Calculated properties

compound; space group; system; theory; remark; result; measured
(011) Sc5Pd2Ga5 surface; Immm, No. 71; -; DFT-PBEsol; -; surface formation energy 1.39 J/m2; -
LuZr2N3; P-3m1; -; DFT-r2SCAN; -; "elastic shear modulus 164 GPa; elastic modulus 400 GPa"; -
(103) ZrNi2Si2 surface; I4/mmm, No. 139; -; PET-MAD, on structures that it relaxed and DFT didn't; on (103), next to Si and Zr; "dissociative adsorption barrier of gas-phase N2 (MLIP, on MLIP-relaxed structures) 0.53 eV; MLIP activation barrier E_a for dissociation of adsorbed N2 at MLIP-optimized geometries 1.07 eV; transition-state energy for N2 dissociation (MLIP energies and geometries) 0.53 eV"; -
MgIrSb; F-43m; neutral Mg vacancy, Mg-rich; DFT-r2SCAN; -; energy of formation 1.98 eV; -
YNi3ZnAl; P2/m, No. 10; -; DFT-r2SCAN; -; bulk modulus B 134 GPa; -
(012) Ta3Fe3AlSi5 surface; Immm, No. 71; -; DFT-r2SCAN; -; surface formation energy 2.35 J/m2; -
Ti8Al4CN3; P-3m1; -; DFT-r2SCAN; -; "mass density 4.27 g/cm^3; energy relative to the most stable decomposition products 3 meV per atom; cohesive energy of the solid 5.77 eV/atom; density of states at the Fermi level 0.45 per eV per atom"; -
(001) Ruddlesden-Popper Sr3Cr2O7 surface; I4/mmm, No. 139; -; DFT-r2SCAN; -; workfunction 2.98 eV; -
CdRe2O8; P-3m1, No. 164; -; G0W0 from r2SCAN; -; calculated QP gap at the G0W0 level 7.07 eV; -
ZrPdSi; Pnma, No. 62; -; DFT-PBEsol; -; "elastic shear modulus 100 GPa; elastic modulus 253 GPa"; -
Sr4V4O11; Pm, No. 6; -; a learned potential, on slabs that it relaxed and DFT didn't; -; "area-weighted surface energy of the Wulff shape (MLIP-relaxed slabs, no DFT relaxation) 1.119 J/m2; Wulff area fraction of the main facet family from slabs relaxed with a machine-learning potential but not with DFT 26 %; flatness of the Wulff polyhedron based on surface slabs relaxed only with a machine-learned force field 1.07; equilibrium crystal shape (ECS) elongation from MLFF-relaxed slabs without DFT relaxation 1.06; sphericity Ψ of the Wulff construction from slabs optimized with a machine-learned interatomic potential and not with DFT 0.95"; -
Sr2AlSbO6; I4/m, No. 87; -; DFT-r2SCAN; -; volume 11.7 Å³ per atom; -
(110) Ta4W5 surface; I4/mmm, No. 139; -; DFT-r2SCAN; -; surface formation energy 2.96 J/m2; -
(0001) Ti4TaGe3 surface; P-31m, No. 162; -; DFT-r2SCAN; -; surface formation energy 1.86 J/m2; -
BaNb2O6; Pmma; -; DFT-r2SCAN; -; volume 14.1 Å³ per atom; BaNb2O6 (P21/c): volume = 13.86 Å³/atom (diffraction)
Ta2GaN; P63/mmc, No. 194; isolated Al solute atom; DFT-r2SCAN; -; "solution energy of Al on the N site 5.07 eV; solution energy of Al on the N site at saturation 6.16 eV; ΔV per Al-for-N substitution 13.6 Å^3"; -
Rb3SrNb4(PO4)8; Cm; -; DFT-HSE06; -; "calculated min. direct gap 1.07 eV; mass density 3.21 g/cm^3"; -
W3B2; P4/mbm, No. 127; -; DFT (LDA); -; "elastic shear modulus 195 GPa; elastic modulus 497 GPa"; -
BaAg2SnS4; I222; -; derived from a search for surface states (r2SCAN+rVV10); may differ on a face or cut of like energy; semi-local surface gap normalised to the bulk value, E_g,surf/E_g,bulk 100 %; -
(111) LaPd2Al2 surface; P4/nmm, No. 129; -; r2SCAN+rVV10; -; workfunction 3.74 eV; -
ZnHfB4C16N16; P-3m1, No. 164; -; r2SCAN+rVV10; -; enthalpy of formation 0.16 eV/atom; -
Hf2Ti3Ge4; Pnma; (111) surface; DFT-r2SCAN; -; surface formation energy 1.99 J/m2; -
YZrIn6; P4/mmm, No. 123; -; DFT-r2SCAN; -; "elastic shear modulus 25 GPa; elastic modulus 67 GPa"; -
Ni5SiS2; I4/mmm; -; DFT-r2SCAN; -; enthalpy of formation -0.47 eV/atom; -